Within HSE06 hybrid DFT, ZnSnSi2O6 (space group C2/c, no. 15) is found to have a theoretical bandgap of 4.2 eV.

Within HSE06 hybrid DFT, Lu2CdSe4 (space group Fd-3m, no. 227) is found to have a theoretical bandgap of 1.5 eV.

In experiments on SiC (6H, P63mc), the band gap is 3.03 eV. 14H-silicon carbide was studied in HSE06 hybrid DFT, where its theoretical bandgap equals 2.7 eV.

WMoTeSe3 (space group P3m1, no. 156) was studied in HSE06 hybrid DFT, where its theoretical bandgap equals 0.9 eV.

TlSrTiBr6 (space group Cc, no. 9) was studied in HSE06 hybrid DFT, where its theoretical bandgap equals 2.6 eV.

Within HSE06 hybrid DFT, In6Te7 (space group P21/m) is found to have a theoretical bandgap of 0.0 eV.

K6MoBr12 (space group R-3, no. 148) was studied in r2SCAN+rVV10, where its theoretical bandgap equals 0.7 eV.

Na2Li2PaS4 (space group C2/m, no. 12) was studied in HSE06 hybrid DFT, where its theoretical bandgap equals 2.2 eV.

Within r2SCAN meta-GGA, Cr5Fe (space group Cmmm, no. 65) is found to have a theoretical bandgap of 0.0 eV.

Within HSE06 hybrid DFT, Na2LiUS4 (space group P2/m, no. 10) is found to have a theoretical bandgap of 2.3 eV.

Sr3Mn2PuO9 (space group C2/m, no. 12) was studied in HSE06 hybrid DFT, where its theoretical bandgap equals 1.4 eV.

Measurements on Pb2CrO5 (C2/m) find a band gap of 2.4 eV (film, spectral photoconductivity). lead chromate oxide (Pb2CrO5) (space group C2/m, no. 12) was studied in HSE06 hybrid DFT, where its theoretical bandgap equals 2.6 eV.

Sc4GaCBi (space group Cmcm, no. 63) was studied in r2SCAN meta-GGA, where its theoretical bandgap equals 0.0 eV.

AgCuF5 (space group P-1) was studied in HSE06 hybrid DFT, where its theoretical bandgap equals 2.0 eV.

Within r2SCAN+rVV10, Y7C2Bi3 (space group Cmmm, no. 65) is found to have a theoretical bandgap of 0.0 eV.

Within HSE06 hybrid DFT, SrSe3 (space group Pc, no. 7) is found to have a theoretical bandgap of 1.3 eV.